Formula; Symmetry; Functional; Calculated Eg [eV]; measured
Be2TeSe; Pna21; HSE; 3.4; -
InTe; Cmcm; HSE; 0.0; InTe (I4/mcm): band gap 0.22 eV (polycrystal, optical absorption)
LiGdSiO4; P4122; r²SCAN; 3.8; -
half-Heusler FeTiTe; -; HSE; 2.0; -
Al3BC; P3m1; HSE; 0.0; -
Zn7Al22O40; P1; HSE; 5.4; -
K3Cu3P2; R-3m; HSE; 2.1; -
BaPtBi; P213; r²SCAN; 0.0; -